Computed values

In3GaSe3S (space group P3m1, trigonal), substitutional Si impurity at the Ga site (Si_{Ga}), substitution level 1/4 / hybrid DFT (HSE06) (remark: doubtful) / calculated widest gap near the Fermi level 0.786 eV / net spin moment of the cell 0.500 μB / largest spin moment on one atom 0.035 μB
InAl2BSb4 (space group R3m), (11-20) surface, 4.2 Å film / DFT (LDA) / surface energy 0.45 J/m2
GeBiSbTe4 (space group R3m), sheet, 2 layers / HSEsol / calculated band gap 0.75 eV; vs experiment: bulk GeBiSbTe4 (trigonal, R-3m): band gap = 0.2 eV
Na2Be2O3 (space group P21/c), Hg substituting for Na, 1 in 8 / r2SCAN+rVV10 / calculated widest gap near the Fermi level 2.522 eV / calculated gap between filled and empty levels 0.053 eV
fct FePt (110) surface, 9.5 Å thin film / DFT (PBEsol) / mean distance to the nearest neighbour 2.618 Å / distance between the film's outermost nuclei 7.539 Å / shortest distance between two atoms 2.607 Å
Cs2PtCl5F (space group I4mm, tetragonal) / DFT (LDA) / calculated band gap 1.54 eV
Hf3Si2 (100) surface (space group P4/mbm, tetragonal), 7.0 Å thin film / DFT (LDA) / density of states within about 0.2 eV of the Fermi level 1.122 states/eV per atom
Cd3SSe2 (space group Cm, monoclinic), neutral Cd vacancy defect (Vac_{Cd}) (site 6 of 6), calculated in a cell of 36 atoms / DFT (r2SCAN) (remark: doubtful: the moment doesn't fit the electron count, so bands are partly filled on this k-mesh) / net spin moment of the cell 1.244 μB / largest spin moment on one atom 0.264 μB
GaAlN2 (11-20) surface (space group P3m1, trigonal), 9.5 Å thin film / PBEsol+D3(BJ) / electron affinity 3.63 eV
NbVO5 (010) surface (space group Cm, monoclinic), 9.2 Å thin film / hybrid DFT (HSE06) / electron affinity 4.57 eV
cubic PbZrO3 (space group Pm-3m) / DFT (PBEsol) / volume 14.2 Å³/atom; vs experiment: PbZrO3 (Pbam): volume = 14.25 Å³/atom (300 K, diffraction)
CsCl-type LiHg, substitutional Pb impurity at the Hg site (Pb_{Hg}), substitution level 1/16 / optB88-vdW / substitution energy 0.27 eV
B4N2AsP (space group P1, triclinic) / PBE+D3(BJ) (remark: doubtful: it relaxed to a cell whose proportions differ from the given one's by over 8%) / density of states within about 0.4 eV of the Fermi level 0.140 states/eV per atom / energy of mixing from B2NP and B2NAs in the Cm structure 6.443 meV/atom
Al3GaP2As2 (space group Pm, monoclinic) / PET-OMAD-S (machine-learned potential) / shear modulus (Hill average) 39.37 GPa / Young's modulus (Hill average) 100.3 GPa / energy of mixing from Al2PAs and Ga2PAs in the Pmn21 structure -0.698 meV/atom / Poisson's ratio (Hill average) 0.274 / Vickers hardness (empirical estimate) 5.946 GPa / longitudinal speed of sound in a polycrystal 6.025 km/s
WSiC2 (space group P3m1, trigonal) / DFT (PBE) / density of states within about 0.4 eV of the Fermi level 0.340 states/eV per atom
Si2GeC (space group P3m1, trigonal) / rev-vdW-DF2 (remark: doubtful: it includes the strain energy of another functional's geometry) / energy of mixing from SiC and SiGe in the P63mc structure 473.8 meV/atom
Si2SnGe (110) surface (space group P4/mmm, tetragonal), 8.2 Å thin film / DFT (r2SCAN) (remark: doubtful) / density of states within about 0.2 eV of the Fermi level 0.503 states/eV per atom
Pb2NiWO6 (space group Fm-3m, cubic) / DFT (r2SCAN) / lattice constant a 7.947 Å / density 9.966 g/cm³ / mean distance to the nearest neighbour 2.115 Å / mean distance from Pb to its 12 nearest neighbours 2.810 Å; vs experiment: a = 7.977 Å (cubic form)
Ag4Pb2HfSnSe8 (space group C2, monoclinic) / DFT (PBE) / hole mass (harmonic mean over directions) 0.748 m_e / energy of mixing from Ag2PbSnSe4 and Ag2PbHfSe4 in the I-4 structure -1.375 meV/atom
WVS4 (space group C2/m, monoclinic) / PBE+D3(BJ) / energy of formation -0.97 eV/atom
hcp Fe / SevenNet-l3i5 (machine-learned potential) / volume 10.3 Å³/atom; vs experiment: Fe (Im-3m): volume = 11.70 Å³/atom (8 K, diffraction)
ScAlN2 (space group Pmm2, orthorhombic) / DFT (PBEsol) / highest zone-centre vibration of the computed cell 755.9 cm⁻¹
ZrSiO4 (110) surface (space group F-43m, cubic), 11.7 Å thin film / HSE06@PBE / ionization energy 6.82 eV
CsVBr3 (11-20) surface (space group P63/mmc, hexagonal), 11.2 Å thin film / DFT (PBE) (remark: not the ground state) / net moment 0.60 μB/atom